Calculated properties

formula & space group & case & theory & remark & result & lab value \\
\hline
GeSe$_{3}$ & P2$_{1}$/m & - & r²SCAN+rVV10 & - & a-axis lattice constant 5.649 Å; b 3.914 Å; unit-cell parameter c 9.348 Å; volumetric mass density 5.199 g/cm^3; nearest-neighbor distance averaged over all atoms 2.405 Å; angle between the a and c axes of the conventional cell 106.9 deg & GeSe3 (amorphous): density 4.355 g/cm³ (293 K) \\
Nb$_{2}$ZrCaO$_{8}$ & I-4m2 & - & HSE06 hybrid DFT & - & volume per atom 13.8 Å^3/atom & - \\
GaLiSe$_{2}$ & Ibam & - & r²SCAN+D3(BJ) & doubtful & a-axis lattice constant 6.287 Å; b 9.093 Å; ⟨d$_{NN}$⟩ (Li site, 8-fold coordination) 2.886 Å & - \\
ordered MgSn$_{0.75}$Ge$_{0.25}$As$_{2}$ & P1 & +2% uniaxial deformation along [001], cell otherwise fixed & GGA-PBEsol & - & m$_{h}$* (harmonic average over directions) 0.151 m₀; E$_{strain}$ 2.437 meV atom⁻¹; σ$_{uniaxial}$ (tensile > 0) 1.567 GPa & - \\
D022 Al$_{3}$Nb & I4/mmm & +2% equibiaxial strain in (110), other strain components zero & v2-sregTM & - & density of states within about 0.2 eV of the Fermi energy 0.168 states/eV per atom; average band velocity magnitude at E$_{F}$ 2.812 10⁵ m/s & - \\
Ni$_{4}$Pt$_{4}$Fe & I4/mmm & - & r2SCAN meta-GGA & doubtful: it includes the strain energy of another functional's geometry & ΔH$_{f}$ -0.19 eV atom⁻¹ & - \\
Ni$_{3}$PdRh$_{3}$Fe$_{7}$ & P4mm & - & HISS & - & density of states within about 0.4 eV of the Fermi energy 0.399 states/eV per atom; spin polarization ratio near the Fermi energy -43.58 % & - \\
N & P6$_{3}$/mmc & P = 0.5 GPa & rev-vdW-DF2 & doubtful: two programs disagree under rev-vdW-DF2 & m$_{h}$* (harmonic average over directions) 2.890 m₀ & - \\
Pt$_{2}$NiCu & P-1 & - & r2SCAN meta-GGA & - & density of states within about 0.2 eV of the Fermi energy 0.792 states/eV per atom; spin polarization ratio near the Fermi energy -50.88 %; maximum local spin moment 0.908 μ_B & - \\
AlIn$_{6}$Sb$_{7}$ & R3 & - & GGA-PBEsol & - & ΔH$_{f}$ -0.08 eV atom⁻¹ & - \\
pyrite-type GeN$_{2}$ & Pa-3 & - & r2SCAN meta-GGA & - & a-axis lattice constant 4.683 Å; volumetric mass density 6.509 g/cm^3; nearest-neighbor distance averaged over all atoms 1.641 Å; smallest first-neighbour distance of nitrogen 1.456 Å; longest N–X distance (X = first-shell neighbor) 1.456 Å & a = 4.67 Å \\
ordered Sr$_{0.8}$Ca$_{0.2}$O & I4/m & - & r2SCAN meta-GGA & - & C$_{13}$ 49.54 GPa; C$_{33}$ 191.0 GPa; C$_{44}$ 58.27 GPa; Poisson's ratio from the Hill-averaged bulk and shear moduli 0.233; polycrystalline longitudinal elastic wave velocity v$_{l}$ 6.208 km/s; polycrystalline transverse sound velocity 3.664 km/s & - \\
ordered Ga$_{0.875}$Al$_{0.125}$S & P3m1 & +2% biaxial strain parallel to (0001) & rVV10 & - & m$_{h}$* (harmonic average over directions) 0.336 m₀; E$_{strain}$ 6.848 meV atom⁻¹; half-trace of the in-plane stress tensor (compression negative) 2.369 GPa & - \\
Co$_{2}$Fe$_{13}$ & C2/m & - & SOGGA11 & - & magnetization M 2.25 μB per atom & - \\
Ag15P4S16Cl3 & I-43d & +3% biaxial strain in the (110) plane & r2SCAN meta-GGA & doubtful: the cells may differ in a second way, such as a distortion that only some of them made, so their differences needn't come from the stated change & volume per atom 22.0 Å^3/atom & unstrained Ag15P4S16Cl3 (I-43d): volume 21.49 Å³/atom (diffraction) \\
C$_{54}$H$_{58}$Sn$_{2}$ & P-1 & - & PET-OMAD-S+D3(BJ) (machine-learned potential) & without LO-TO splitting & ω$_{max}$(Γ) 3111 cm^-1 & - \\
ordered In$_{0.25}$Ga$_{0.75}$S & R3m & - & PET-OMAD-S+D3(BJ) (machine-learned potential) & - & bulk modulus B 41 GPa & - \\
NbTaSe & Imma & - & r²SCAN+D3(BJ) & - & density of states within about 0.4 eV of the Fermi energy 0.545 states/eV per atom; energy difference ΔE with respect to the P4mm arrangement having 54% dissimilar-atom pairs 1.113 meV atom⁻¹ & - \\
SnCd$_{4}$Se$_{2}$Te$_{3}$ & Imm2 & lattice parameters set to Pb$_{4}$SnSe$_{2}$Te$_{3}$ values & GAM & - & density of states within about 0.2 eV of the Fermi energy 0.145 states/eV per atom & - \\
ReMoNb$_{2}$Se$_{8}$ & P3m1 & lattice parameters set to Nb$_{2}$MoReS$_{8}$ values & rVV10 & - & magnetization M 0.03 μB per atom & - \\
Ba6CaAu & I4/mmm & - & r2SCAN meta-GGA & - & volumetric mass density 4.234 g/cm^3; nearest-neighbor distance averaged over all atoms 3.852 Å; a-axis lattice constant 6.089 Å; unit-cell parameter c 22.45 Å; ⟨d$_{NN}$⟩ (Ca site, 8-fold coordination) 3.695 Å & - \\
ScZrTaO6 & P42nm & - & GGA-PBEsol & - & ΔH$_{f}$ -3.31 eV atom⁻¹ & - \\
Pb3STe2 & Immm & - & GGA-PBEsol & without LO-TO splitting & ω$_{max}$(Γ) 169 cm^-1 & - \\
SiSe$_{2}$ & Ibam & ε_[100] = +1.5%, uniaxial & rev-vdW-DF2 & doubtful: it relaxed to a cell whose proportions differ from the given one's by over 8% & m$_{h}$* (harmonic average over directions) 1.240 m₀; E$_{strain}$ 0.094 meV atom⁻¹; σ$_{uniaxial}$ (tensile > 0) 0.104 GPa & - \\